* cubic ScNi₂ (No. 227): r²SCAN enthalpy of formation -0.49 eV per atom; vs measured: formation enthalpy -129 kJ/mol (powder, direct synthesis calorimetry)